{"formula": "Ag1 Fe1 O4 Se1", "sg": "P212121, #19", "xc": "r2SCAN+U+rVV10", "calculated band gap [eV]": 1.52}
{"formula": "La1 Nb1 O3", "sg": "P21, #4", "xc": "DFT (r2SCAN)", "calculated band gap [eV]": 1.55}
{"formula": "K2Mo2O7", "sg": "C2/c", "xc": "hybrid DFT (HSE06)", "calculated band gap [eV]": 5.64}
{"formula": "cobalt(II) oxide", "sg": "C2/m, #12", "xc": "r2SCAN+U", "calculated band gap [eV]": 2.54}
{"formula": "CaMg3Nb5", "sg": "P21/m", "xc": "DFT (r2SCAN)", "calculated band gap [eV]": 0.00}
{"formula": "Be2 C1 N2 O1", "sg": "R-3m, #166", "xc": "r2SCAN+rVV10", "calculated band gap [eV]": 3.51}
{"formula": "bismuth oxyiodide", "sg": "P3m1, #156", "expt.": "BiOI (P4/nmm): band gap = 1.71 eV (powder, optical absorption edge)", "xc": "hybrid DFT (HSE06)", "calculated band gap [eV]": 2.12}
{"formula": "Ca2La3Ge5", "sg": "P-1", "xc": "DFT (r2SCAN)", "calculated band gap [eV]": 0.00}
{"formula": "N5 Ta2 V1", "sg": "P21/m, #11", "xc": "DFT (r2SCAN)", "calculated band gap [eV]": 0.93}
{"formula": "Al1 Mo1 O5 Si1", "sg": "Pmc21, #26", "xc": "hybrid DFT (HSE06)", "calculated band gap [eV]": 3.38}
{"formula": "Fe9 Ga7", "sg": "Cmmm, #65", "xc": "DFT (r2SCAN)", "calculated band gap [eV]": 0.00}
{"formula": "O3 Rh1 Y1", "sg": "Pnma, #62", "xc": "hybrid DFT (HSE06)", "calculated band gap [eV]": 2.63}
{"formula": "Co1 In1 O3", "sg": "Cmcm, #63", "xc": "DFT (r2SCAN)", "calculated band gap [eV]": 0.62}
{"formula": "Ba2 Bi3", "sg": "Immm, #71", "case": "NSP calculation", "expt.": "Ba2 Bi3 (Immm): band gap = 0 eV (a metal, no gap)", "xc": "DFT (r2SCAN)", "calculated band gap [eV]": 0.00}
{"formula": "Bi2 Nb1 O5", "sg": "P21/c, #14", "xc": "r2SCAN+rVV10", "calculated band gap [eV]": 0.22}
{"formula": "Hf4 Pt1 Si5", "sg": "C2/m, #12", "xc": "DFT (r2SCAN)", "calculated band gap [eV]": 0.00}
{"formula": "arsenopyrite-type rhodium diphosphide", "expt.": "optical gap = 1.0 eV (powder, 298 K, approximate, diffuse reflectance)", "xc": "hybrid DFT (HSE06)", "calculated band gap [eV]": 0.87}
{"formula": "O5 Si1 Sn3", "sg": "C2, #5", "xc": "r2SCAN+rVV10", "calculated band gap [eV]": 0.19}
{"formula": "Al1 Ir1 Si1", "sg": "Pnma, #62", "xc": "hybrid DFT (HSE06)", "calculated band gap [eV]": 0.00}
{"formula": "Mn4GeSe2", "sg": "I4/mmm", "xc": "hybrid DFT (HSE06)", "calculated band gap [eV]": 1.51}
{"formula": "Ba3Mn2As2Te2", "sg": "Pnma", "xc": "hybrid DFT (HSE06)", "calculated band gap [eV]": 1.90}
{"formula": "cesium iodate", "sg": "R3m, #160", "case": "start: r²SCAN", "expt.": "band gap = 4.2 eV (powder)", "xc": "GW (G₀W₀@r2SCAN)", "calculated band gap [eV]": 5.62}
{"formula": "ordered Ga1.5Al0.5O3", "sg": "P21/c, #14", "expt.": "Ga1.5Al0.5O3 (alloy, monoclinic beta, C2/m): band gap = 5.15 eV (film, XPS energy loss onset)", "xc": "DFT (r2SCAN)", "calculated band gap [eV]": 3.48}
{"formula": "Ac1 Rh1 S3", "sg": "Pnma, #62", "xc": "G0W0 with spin-orbit coupling", "calculated band gap [eV]": 1.55}
{"formula": "P2 Rh1 W3", "sg": "I-4m2, #119", "case": "NSP calculation", "xc": "r2SCAN+rVV10", "calculated band gap [eV]": 0.00}
{"formula": "Fe1 La2 N3 P1 Ti1", "sg": "P4/nmm, #129", "xc": "DFT (r2SCAN)", "calculated band gap [eV]": 0.12}
{"formula": "Ba1 Mn1 Sb1 Se4", "sg": "C2, #5", "xc": "DFT (r2SCAN)", "calculated band gap [eV]": 1.29}
{"formula": "Ge1 H3 N2 O3 Rb5", "sg": "P-1, #2", "xc": "B3LYP", "calculated band gap [eV]": 3.30}
{"formula": "terbium orthoferrite", "sg": "R3c, #161", "xc": "hybrid DFT (HSE06)", "remark": "4f levels left out", "calculated band gap [eV]": 3.94}
{"formula": "double perovskite neodymium magnesium titanate", "xc": "hybrid DFT (HSE06)", "remark": "4f levels left out", "calculated band gap [eV]": 5.04}
{"formula": "Al2 C3 Zr5", "sg": "R-3m, #166", "xc": "DFT (r2SCAN)", "calculated band gap [eV]": 0.00}
{"formula": "Ag1 As1 Mo2 S3", "sg": "Pm, #6", "xc": "hybrid DFT (HSE06)", "calculated band gap [eV]": 1.32}